compound & symmetry & case & theory & remark & result & experiment \\
\hline
tetragonal Sr$_2$CeSnO$_6$ & No. 123 & at 3 GPa & PET-OMat-S+D3(BJ) (machine-learned potential) & - & volume 15.0 Å³ per atom & - \\
monoclinic WGeSiO$_6$ & No. 3 & - & PBE & - & shortest distance from Si to its first shell of neighbours 1.637 Å; longest distance from Si to its first shell of neighbours 1.642 Å & - \\
K2NaAsCl6 & Fm-3m & at 2 GPa & PBEsol & - & hole mass (harmonic mean over directions) 2.045 m_e & - \\
CuAu-ordered In$_{0.5}$Ga$_{0.5}$Sb & - & +1% biaxial strain in the (001) plane & rSCAN & - & volume 32.4 Å³ per atom & - \\
tetragonal TlPbI$_2$Br & No. 123 & - & MACE-MPA-0 (machine-learned potential) & - & bulk modulus 19 GPa & - \\
orthorhombic WCo$_3$ & No. 47 & no spin & PBEsol & - & volume 11.3 Å³ per atom & WCo3 (P63/mmc): volume 11.69 Å³/atom (diffraction) \\
cubic cesium strontium trifluoride & No. 221 & - & PBE & - & computed band gap 6.18 eV & - \\
tetragonal RbNaMgF$_4$ & No. 123 & - & PBEsol & without LO-TO splitting & highest zone-center phonon 519 cm⁻¹ & - \\
monoclinic ordered Ge$_{0.5}$Si$_{2.5}$N$_4$ & No. 6 & -3.6% biaxial strain in the (100) plane & GFN1-xTB (tight binding) & - & volume 11.1 Å³ per atom & - \\
trigonal Ba$_2$SrSn$_3$O$_9$ & No. 164 & on the lattice of Ba2SrTi3O9 & PBE & - & electron effective mass 0.21 electron masses & - \\
ZrTi3Si4 & Cmc21 & +3% biaxial strain in the (100) plane, other dimensions held & PET-OMat-S (machine-learned potential) & - & energy relative to the unstrained cell 27.02 meV/atom; mean in-plane stress, positive in tension 8.655 GPa & - \\
In3PSb2 & I-4m2 & - & PBE+D3(BJ) & without LO-TO splitting & highest zone-center phonon 272 cm⁻¹ & - \\